Computed values

Compound  Space group  System  Functional  Remark  Result  expt.
CV2  Pbcn  at 5 GPa  r2SCAN meta-GGA  -  lattice constant a 4.484 Å; lattice constant b 5.713 Å; lattice constant c 4.977 Å; density 5.934 g/cm³; mean distance to the nearest neighbour 1.993 Å; shortest distance from V to its first shell of neighbours 1.993 Å  CV2 (Pbcn): a = 4.567, b = 5.744, c = 5.026 Å (diffraction, on the paper's own axes); CV2 (phase not stated) at ambient pressure: density = 5.75 g/cm³ (specific gravity)
Na₂BaSiSe₄  #121  -  HSE06 hybrid DFT  -  lattice constant a 7.445 Å; lattice constant c 8.152 Å; density 3.875 g/cm³; mean distance to the nearest neighbour 2.555 Å  -
B₂Al₅As₄Bi₃  #160  -  r2SCAN meta-GGA  -  lattice constant a 4.046 Å; lattice constant c 70.48 Å; density 5.399 g/cm³; mean distance to the nearest neighbour 2.431 Å; shortest distance from B to its first shell of neighbours 2.368 Å; longest distance from B to its first shell of neighbours 2.460 Å  -
Hf₃Zr₃NiSb₂  #189  -  r2SCAN meta-GGA  -  lattice constant a 7.708 Å; lattice constant c 3.661 Å; density 9.796 g/cm³; mean distance to the nearest neighbour 2.805 Å  -
AgTlMnTe₂  #22  under 0.5 GPa  HSE06 hybrid DFT  -  lattice constant a 6.238 Å; lattice constant b 6.234 Å; lattice constant c 15.04 Å; density 7.068 g/cm³; mean distance to the nearest neighbour 2.998 Å; shortest distance from Te to its first shell of neighbours 2.822 Å  -
Sn₄Ge₂S₃Te₃  #10  under 1.5 GPa  r2SCAN meta-GGA  -  lattice constant a 7.302 Å; lattice constant b 4.150 Å; lattice constant c 10.47 Å; density 5.752 g/cm³; mean distance to the nearest neighbour 2.816 Å; shortest distance from S to its first shell of neighbours 2.682 Å  -
Nb₅CrMn₄  #123  -4.5% (001) biaxial strain  GGA-PBEsol  -  lattice constant a 2.898 Å; lattice constant c 15.72 Å; density 9.261 g/cm³; mean distance to the nearest neighbour 2.580 Å; shortest distance from Cr to its first shell of neighbours 2.596 Å; longest distance from Cr to its first shell of neighbours 2.596 Å  -
Mn23C6  Fm-3m  at 3 GPa  GGA-PBEsol  doubtful  lattice constant a 10.21 Å; density 8.345 g/cm³; mean distance to the nearest neighbour 2.062 Å; shortest distance from C to its first shell of neighbours 2.020 Å; longest distance from C to its first shell of neighbours 2.039 Å; change in volume -1.061 %  Mn23C6 (D8_4, Fm-3m) at ambient pressure: a = 10.586 Å; Mn23C6 (Fm-3m) at ambient pressure: density = 7.478 g/cm³ (X-ray)
La₃Cu₂Ge₄  #12  uniaxial strain ∥ [100]: -1.2%  r2SCAN meta-GGA  -  lattice constant a 11.22 Å; lattice constant b 4.261 Å; lattice constant c 8.490 Å; density 6.913 g/cm³; mean distance to the nearest neighbour 2.639 Å; shortest distance from La to its first shell of neighbours 3.138 Å  -
ordered Sc₀.₆₂₅Ga₀.₃₇₅N  #21  -  r2SCAN meta-GGA  -  lattice constant a 6.304 Å; lattice constant b 8.687 Å; lattice constant c 6.305 Å; density 5.252 g/cm³; mean distance to the nearest neighbour 2.147 Å  -
MgZrF6  P4/mmm  +0.8% biaxial strain in the (001) plane  HSE06 hybrid DFT  -  lattice constant a 4.099 Å; lattice constant c 8.113 Å; density 2.796 g/cm³; mean distance to the nearest neighbour 1.998 Å; shortest distance from Mg to its first shell of neighbours 2.050 Å; longest distance from Mg to its first shell of neighbours 2.145 Å  -
CdBH₅  #15  -1.5% (001) biaxial strain  HSE06 hybrid DFT  -  lattice constant a 6.652 Å; lattice constant b 7.283 Å; lattice constant c 6.660 Å; density 2.971 g/cm³; mean distance to the nearest neighbour 1.401 Å; shortest distance from Cd to its first shell of neighbours 1.837 Å  -